Task: estimate the HSE12s result for ScAuAg (I4mm, #107).
Answer: lowest Γ-point phonon frequency excluding acoustic modes (imaginary reported as negative) 110.2 1/cm

Task: estimate the SOGGA result for RbMgAuTe2 (Cmme, #67) (remark: doubtful).
Answer: harmonic mean of the directional hole effective masses 0.553 m0

Task: estimate the r2SCAN result for CrB-type tantalum monoboride (+1.6% biaxial strain in the (001) plane) (remark: without LO-TO splitting).
Answer: highest Γ-point phonon frequency 637 1/cm

Task: estimate the PBEsol result for ordered Hf0.5Zr0.5SnSe4 (I-4m2, #119).
Answer: lowest Γ-point phonon frequency excluding acoustic modes (imaginary reported as negative) -58.37 1/cm

Task: estimate the PBEsol result for K2Ti2O5 (C2/m).
Answer: lowest Γ-point phonon frequency excluding acoustic modes (imaginary reported as negative) -30.28 1/cm, ε∞ (isotropic average) 3.594 and zero-frequency electronic refractive index (directional average) 1.896

Task: estimate the PBEsol result for CaLaLiS3 (C2/m, #12).
Answer: lowest Γ-point phonon frequency excluding acoustic modes (imaginary reported as negative) 55.65 1/cm, ε∞ (isotropic average) 6.070 and zero-frequency electronic refractive index (directional average) 2.464

Q: What does PBEsol give for LaBiO2Cl2 (P4mm, #99)?
A: The εs is 27.3.

Q: What does SevenNet-l3i5 (machine-learned potential) give for ZrNi2Cu (I-4m2)?
A: The lowest Γ-point phonon frequency excluding acoustic modes (imaginary reported as negative) is 149.5 1/cm.

Task: estimate the WC result for Au4CuSn3 (Pmm2, #25) (remark: doubtful: it includes the strain energy of another functional's geometry).
Answer: formation energy per atom -0.09 eV per atom

Q: What does r2SCAN give for Cd2La3In (P4/mmm, #123)?
A: The mean atomic volume is 30.6 A^3/atom.

Q: What does MACE-MPA-0 (machine-learned potential) give for Y2PdGa (Amm2)?
A: The mean atomic volume is 23.3 A^3/atom.

Q: What does PET-OMAD-S (machine-learned potential) give for GaAl4As2N3 (C2)?
A: The arithmetic mean of the Voigt and Reuss shear moduli is 72.78 GPa, the Young's modulus (Voigt–Reuss–Hill average) is 182.9 GPa, the polycrystalline Poisson's ratio ν (Hill average) is 0.257, the empirically estimated Vickers hardness is 10.99 GPa, the longitudinal sound speed in the polycrystalline material is 7.237 km/s and the S-wave velocity of the polycrystalline material is 4.141 km/s.

Task: estimate the MACE-MPA-0+D3(BJ) (machine-learned potential) result for Be2LiGaSe4 (I-42m, #121).
Answer: B0 64 GPa

Task: estimate the HSE06 result for InAl2NAs2 (Imm2) (on the lattice of InAl2NP2).
Answer: computed band gap 1.03 eV

Task: estimate the r2SCAN result for Ba5Ta4O15 (P-3m1, #164) (remark: without LO-TO splitting).
Answer: highest Γ-point phonon frequency 863 1/cm

Task: estimate the WC result for Rb2In2PbSn (P4mm, #99) (+5.4% shear strain between [001] and [110]) (remark: doubtful).
Answer: N(E) within ~0.2 eV of EF 0.210 states/eV per atom

Q: What does optB88-vdW give for Mn2CoSn (F-43m, #216) (-2.4% uniaxial strain along [111])?
A: The magnetic moment per atom is 1.82 Bohr magnetons per atom.
In experiments on unstrained Mn2CoSn (F-43m), the saturation moment per atom is 0.745 μB (polycrystal, 5 K, SQUID).

Task: estimate the r2SCAN result for NaAg3HfSe4 (P-43m, #215).
Answer: computed band gap 1.55 eV

Q: What does HSE06 give for Ca3As2P (P-62m, #189)?
A: The mean atomic volume is 25.6 A^3/atom.

Q: What does HSE06+BSE give for LaAlF6 (Fm-3m, #225) (remark: doubtful)?
A: The binding energy Eb of the lowest-energy direct exciton is 2.875 eV, the E_opt (first bright exciton) is 6.591 eV and the n_BSE(589 nm) is 1.418.

Task: estimate the r2SCAN result for ordered Sc1.5In0.5YN3 (Pmmm, #47).
Answer: harmonic mean of the directional hole effective masses 0.434 m0

Task: estimate the r2SCAN result for Zn3Cd3SeTe5 (P3m1).
Answer: mean atomic volume 30.8 A^3/atom

Q: What does PBEsol give for MgLa2HfO6 (R3, #146)?
A: The formation energy per atom is -3.38 eV per atom.

Task: estimate the HSE06 result for Sc2HfGaC (P4/mmm, #123).
Answer: lowest Γ-point phonon frequency excluding acoustic modes (imaginary reported as negative) 121.5 1/cm

Task: estimate the PBEsol result for Al6PAs4Sb (P3m1, #156) (on the lattice of Ga6PAs4Sb).
Answer: computed Eg^dir 0.553 eV

Q: What does PBEsol give for ZrTa2Rh9 (P-3m1) (-1% uniaxial strain along [11-20])?
A: The mean atomic volume is 14.4 A^3/atom.

Task: estimate the RS-DDH result for HfZr2C3 (P3m1, #156) (+1.6% biaxial strain in the (0001) plane).
Answer: computed Eg^dir 0.740 eV

Q: What does MACE-MPA-0 (machine-learned potential) give for NiAg4Sn (C2/m, #12) (on the lattice of PdAg4Sn) (remark: without LO-TO splitting)?
A: The highest Γ-point phonon frequency is 146 1/cm.

Q: What does HSE06 give for ordered Cd0.5Hg0.5Se0.5Te0.5 (Pm, #6) (+1.6% uniaxial strain along [001], other dimensions held)?
A: The computed band gap is 0.45 eV.

Task: estimate the AM05 result for HgMoN2 (P63mc, #186).
Answer: computed band gap 0.00 eV

Q: What does MACE-MPA-0 (machine-learned potential) give for Sr2RhZn (R3m, #160)?
A: The mean atomic volume is 32.9 A^3/atom.

Task: estimate the r2SCAN result for MgSe (R3m) (+3% uniaxial strain along [1-100]) (remark: without LO-TO splitting).
Answer: highest Γ-point phonon frequency 310 1/cm